Simulation summary

* HfSSe (P-3m1), sheet, 2 layers: PBE+D3(BJ) average nearest-neighbour interatomic distance 2.585 angstrom, height difference Δz between the highest and lowest atoms 8.959 angstrom, average spacing between neighboring layers 5.844 angstrom
* W2SSeTe2 (P3m1), neutral vacant tungsten site (VW) (next to 3 S and 3 Se), 24-atom cell: rev-vdW-DF2 (remark: doubtful: the moment doesn't fit the electron count, so bands are partly filled on this k-mesh) calculated energy gap between occupied and unoccupied states 0.000 eV
* fluorite CdF2 (Fm-3m), (111) surface, 9.3 Å film: revTPSS (remark: doubtful: it includes the strain energy of another functional's geometry) γ_surf 0.3 J m-2
* (0001)-oriented MoRu3 surface (P63/mmc), 12.9 Å film: LDA average nearest-neighbour interatomic distance 2.562 angstrom, film thickness measured between the outermost atomic centers 10.58 angstrom, min. internuclear distance 2.511 angstrom
* (11-20)-oriented MgHg2STe2 surface (P3m1), 4.5 Å film: PBEsol CBM depth below vacuum 3.8 eV
* CuCrS2 (R3m): PBEsol largest atomic spin magnetic moment 2.815 μ_B; vs measured: ordered moment 2.37 μB (for Cr, by neutron diffraction)
* Ta6C5Si, (100) film, about 10 Å thick ({110} on the underlying cubic axes), with Nb for the outermost Ta: r2SCAN work function 3.6 eV
* (001)-oriented rock-salt CsCl surface, 10.6 Å film: HSE06 calculated minimum vertical band gap 5.749 eV; vs measured: bulk CsCl (Pm-3m): band gap 8.2 eV